Simulation summary

[HSE06 hybrid DFT] orthorhombic magnesium indium oxide (Imma), copper dopant on a magnesium site (CuMg), 1-in-4 replacement (remark: doubtful: the result may owe much to the strain of another method's geometry): calculated largest energy gap near the Fermi level = 1.872 eV, calculated occupied-unoccupied gap = 1.872 eV
[HSE06+D3(BJ)] Hf3S5Te (P31m): calculated largest energy gap near the Fermi level = 1.536 eV, calculated occupied-unoccupied gap = 1.536 eV
[DFT (PBEsol)] Sn3S4Se2, arsenic dopant on a selenium site (AsSe) in a sheet, 25% As doping (remark: doubtful): calculated largest energy gap near the Fermi level = 0.420 eV
[HSE06 hybrid DFT] MgCoF5 (C2/c), Au substituting for Mg, 1 in 8 (remark: not the ground state; doubtful: the run may have ended in a false, metastable or unconverged electronic or spin state): calculated largest energy gap near the Fermi level = 1.679 eV, calculated occupied-unoccupied gap = 1.679 eV, net spin magnetisation per cell = 27 μ_B, maximum local spin moment = 3.329 μ_B
[DD-r²SCANH] high-pressure delta-vanadium pentoxide, rhodium dopant on a vanadium site (Rh_V), 25% Rh doping: calculated largest energy gap near the Fermi level = 1.312 eV, calculated occupied-unoccupied gap = 0.331 eV; vs expt.: V2O5 (phase not stated): optical gap 2.2 eV (undoped)
[HSE06 hybrid DFT] orthorhombic PbSe3 (Pnma): calculated largest energy gap near the Fermi level = 0.436 eV, calculated occupied-unoccupied gap = 0.436 eV
[GW (G0W0@r²SCAN)] monoclinic wolframite scandium niobate: calculated largest energy gap near the Fermi level = 5.358 eV, calculated occupied-unoccupied gap = 5.358 eV; vs expt.: optical gap 4.8 eV (from a fit with excitons, not a Tauc plot, at room temperature, by diffuse reflectance, on a powder)
[DFT (PBEsol)] Mg2Zn2S3Se (R3m), In substituting for Zn (next to 4 S), 1 in 8 (remark: doubtful: the moment doesn't fit the electron count, so bands are partly filled on this k-mesh): calculated largest energy gap near the Fermi level = 1.271 eV, calculated occupied-unoccupied gap = 0.000 eV